Formula & Symmetry & Case & Method & Remark & Result & measured \\
\hline
BaRuGa6 & P4/mmm & - & SevenNet-0 (machine-learned potential) & without LO-TO splitting & highest-frequency Γ mode without LO–TO splitting 188 cm-1 & - \\
Y$_{2}$S$_{3}$ & Fddd & biaxially strained by +2% in the (001) plane & GGA-PBEsol & - & average volume per atom 25.8 Å^3/atom & unstrained Y2S3 (P21/m): volume = 23.57 Å³/atom (293 K, diffraction) \\
C$_{20}$H$_{17}$ClN$_{2}$O$_{4}$ & P1 & - & DFT-LDA & doubtful & electron effective mass 5.96 m_e & - \\
Ba$_{2}$LaTaO$_{6}$ & C2/m & - & MACE-MPA-0+D3(BJ) (machine-learned potential) & - & average volume per atom 16.3 Å^3/atom & - \\
KTP-type RbTiPO$_{5}$ & - & under 5 GPa pressure & GGA-PBEsol & - & theoretical lowest direct band-gap energy E$_{dir}$ 3.273 eV & RbTiPO5 (Pna21) at ambient pressure: optical gap = 3.22 eV (along c, polarized transmission) \\
GaVO$_{4}$ & Cmmm & - & HSE & - & bulk modulus 209 GPa & - \\
Y$_{3}$Cu$_{4}$Ge$_{4}$ & Immm & - & HISS & - & average volume per atom 17.6 Å^3/atom & - \\
Ta$_{2}$Ru$_{5}$Co & P4/mmm & biaxially strained by +1.5% in the (100) plane & PET-OMat-S (machine-learned potential) & - & strain energy 5.881 meV per atom; average in-plane stress (σ$_{xx}$ + σ$_{yy}$)/2 (tensile > 0) 4.277 GPa & - \\
Ag$_{5}$PdSn$_{2}$ & R3m & - & GGA-PBEsol & - & average volume per atom 17.8 Å^3/atom & - \\
Rb$_{2}$YBiS$_{4}$ & P2/m & - & r²SCAN & - & transverse elastic wave velocity in the polycrystal 2.458 km/s; θ$_{D}$ from elastic constants 267.1 K & - \\
NbPt$_{3}$Se$_{6}$Te$_{2}$ & P3m1 & - & HSE06+D3(BJ) & doubtful: it includes the strain energy of another functional's geometry & formation energy -0.51 eV atom⁻¹ & - \\
CO$_{2}$ phase III & - & under 2 GPa pressure & HISS & - & electron effective mass 0.73 m_e & - \\